Simulation summary

Q: What does DFT-HSE06 give for SnTe2 (space group P63mc)?
A: The density of states within about 0.2 eV of the Fermi energy is 0.220 states/eV per atom.

Task: estimate the MACE-MPA-0 (machine-learned potential) result for U2Cr3Si (space group P6_3/mmc, No. 194).
Answer: formation enthalpy -0.1 eV per atom

Task: estimate the DFT-HSE06 result for Fe2CoAlC (space group P4/mmm, No. 123) (under an applied pressure of 3 GPa).
Answer: density of states within about 0.2 eV of the Fermi energy 0.225 states/eV per atom, spin polarization near the Fermi level -38.69 % and maximum site-projected spin moment 2.360 Bohr magnetons

Task: estimate the DFT-PBEsol result for 9R-BaRuO3 (space group R-3m) (-1% biaxial strain in the (0001) plane).
Answer: density of states within about 0.4 eV of the Fermi energy 0.582 states/eV per atom, energy difference ΔE with respect to the unstrained lattice 2.240 meV/atom and ⟨σ_∥⟩ (tension positive) -2.397 GPa

Q: What does DFT-r2SCAN give for HgSbSe2I (space group C2/m, No. 12)?
A: The atomic volume is 31 Å3/atom.

Q: What does GW (G0W0 from r²SCAN) give for Ag4In4Se5S3 (space group P1, No. 1)?
A: The calculated minimum vertical band gap is 0.961 eV.

Task: estimate the DFT-PBEsol result for Gd2Fe2O3Se2 (space group I4/mmm).
Answer: atomic volume 15 Å3/atom

Task: estimate the DFT-r2SCAN result for CoPd3Sn4 (space group P-3m1, No. 164).
Answer: bulk modulus K 122 GPa

Q: What does DFT-r2SCAN give for Fe4Co4PtNi (space group Amm2, No. 38) (under an applied pressure of 10 GPa)?
A: The calculated E_g is 0.0 eV.

Q: What does DFT-PBEsol give for Fe3Sn (space group P63/mmc) (spins parallel)?
A: The length of lattice vector a is 5.352 Å, the lattice parameter c is 4.254 Å, the ρ is 9.008 g/cm3 and the average nearest-neighbor distance ⟨d_NN⟩ is 2.498 Å.
Experiment gives Fe3Sn (Ni3Sn type (D0_19), P63/mmc) a = 5.458, c = 4.361 Å (X-ray diffraction).

Task: estimate the DFT-r2SCAN result for LuSc5Se4O4 (space group P-1).
Answer: ρ 5.400 g/cm3, average nearest-neighbor distance ⟨d_NN⟩ 2.335 Å, length of lattice vector a 5.771 Å, lattice parameter b 6.753 Å, lattice parameter c 7.312 Å and avg. NN distance at the O site (5 neighbors) 2.294 Å

Q: What does LDA+U give for wakefieldite (YVO4)?
A: The atomic volume is 13 Å3/atom.
Experiment gives it a volume of 13.28 Å³/atom (diffraction).

Q: What does TM give for TiCoGe (space group P-62m, No. 189)?
A: The atomic volume is 13 Å3/atom.

Task: estimate the DFT-r2SCAN result for TiBi (space group Pm-3m, No. 221).
Answer: formation enthalpy 0.0 eV per atom

Q: What does DFT-HSE06 give for MgLa2SiO6 (space group R-3)?
A: The electron effective mass is 0.70 m_0.

Task: estimate the GW (G0W0 from HSE06) result for Mg2Zn2S3Se (space group R-3m).
Answer: calculated minimum vertical band gap 2.121 eV

Task: estimate the PBEsol+DMFT result for Ti6InSn (space group Pmm2).
Answer: largest paramagnetic-state d-shell local moment at long times 0.259 Bohr magnetons, instantaneous d-shell moment (maximum over sites) 1.693 Bohr magnetons and quasiparticle mass renormalization 1.287

Q: What does rMS-RPBEl give for Pd4Se (space group P-42_1c, No. 114) (remark: doubtful: it includes the strain energy of another functional's geometry)?
A: The formation enthalpy is -0.1 eV per atom.

Task: estimate the DFT-r2SCAN result for YSc3InN5 (space group Imm2, No. 44).
Answer: ρ 5.485 g/cm3, average nearest-neighbor distance ⟨d_NN⟩ 2.275 Å, length of lattice vector a 3.269 Å, lattice parameter b 4.632 Å, lattice parameter c 16.34 Å and avg. NN distance at the In site (6 neighbors) 2.356 Å

Q: What does MACE-MPA-0 (machine-learned potential) give for Fe4CoSn2 (space group R-3m)?
A: The Voigt–Reuss–Hill shear modulus is 49.94 GPa, the VRH Young's modulus is 134.2 GPa, the elastic stiffness c11 is 252.9 GPa, the elastic stiffness c12 is 117.4 GPa, the elastic stiffness c13 is 84.47 GPa and the elastic stiffness c33 is 214.2 GPa.

Task: estimate the MACE-MPA-0 (machine-learned potential) result for CdTiN2 (space group I-42d, No. 122) (remark: without LO-TO splitting).
Answer: highest Γ-point phonon frequency 747 cm-1

Q: What does DFT-r2SCAN give for PdGaSn (space group R3m)?
A: The ρ is 8.550 g/cm3, the average nearest-neighbor distance ⟨d_NN⟩ is 2.664 Å, the length of lattice vector a is 3.233 Å, the lattice parameter c is 18.98 Å and the avg. NN distance at the Ga site (3 neighbors) is 2.583 Å.

Task: estimate the DFT-PBEsol result for Pb2ZnSSe2 (space group I4mm, No. 107).
Answer: density of states within about 0.2 eV of the Fermi energy 0.159 states/eV per atom

Q: What does DFT-r2SCAN give for CdInBr3 (space group Pnma, No. 62)?
A: The electron effective mass is 0.71 m_0.

Task: estimate the SOGGA11 result for NaCuMnSe2 (space group Cm).
Answer: net magnetic moment μ 0.0 μB per atom

Q: What does DFT-HSE06 give for Pb8S5SeTe2 (space group P2/m, No. 10) ([001] axis strained uniaxially by +4.5%)?
A: The length of lattice vector a is 7.438 Å, the lattice parameter b is 4.262 Å, the lattice parameter c is 15.03 Å, the ρ is 7.622 g/cm3, the average nearest-neighbor distance ⟨d_NN⟩ is 3.023 Å and the minimum distance from S to its nearest neighbors is 2.976 Å.

Task: estimate the rev-vdW-DF2 result for WSSe (space group P3m1) (P3m1 order with 20% unlike pairs).
Answer: atomic volume 19 Å3/atom

Task: estimate the DFT-PBEsol result for Ge4STe3 (space group R3m, No. 160).
Answer: atomic volume 25 Å3/atom

Task: estimate the DD-RSH-CAM result for Ba2AgAuTe2F2 (space group P-4m2, No. 115).
Answer: calculated minimum vertical band gap 2.102 eV

Task: estimate the DFT-PBEsol result for Ni (space group R-3m).
Answer: length of lattice vector a 2.447 Å, lattice parameter c 18.06 Å, ρ 9.368 g/cm3 and average nearest-neighbor distance ⟨d_NN⟩ 2.447 Å
When Ni (fcc, Fm-3m) is measured, the density is 8.8 g/cm³ (293 K).

Q: What does DFT (LDA) give for NbO (space group P4/nmm, No. 129)?
A: The density of states within about 0.2 eV of the Fermi energy is 0.689 states/eV per atom and the average Fermi velocity is 3.592 10⁵ m/s.

Task: estimate the PET-OMAD-S (machine-learned potential) result for AgCuHgZrS4 (space group I-4, No. 82).
Answer: elastic stiffness c44 17.65 GPa, Poisson's ratio (Hill) 0.406, longitudinal wave speed c_L in a polycrystal 3.948 km/s, transverse acoustic velocity v_T in polycrystalline form 1.569 km/s and Debye temperature derived from elastic moduli 188.7 K